Simulation summary

We ran LDA on thortveitite-type Sc2Ge2O7 (No. 12) (-1.5% (100) biaxial strain) and found that its theoretical minimum direct band gap is 4.500 eV.

We ran MVS on Cd5SeTe4 (No. 160) and found that its theoretical minimum direct band gap is 1.743 eV. In experiments on Cd5SeTe4 (alloy, F-43m), the band gap is 1.43 eV (photoluminescence).

When La2GaGe3 (No. 5) is calculated with SevenNet-0 (machine-learned potential) (remark: doubtful: it relaxed to a cell whose proportions differ from the given one's by over 8%), the ω_max(Γ) of the simulation cell is 213.2 cm⁻¹.

When Rh5Cu (No. 123) (under an applied pressure of 16 GPa) is calculated with vdW-DF2, the volume is 14.0 Å3/atom.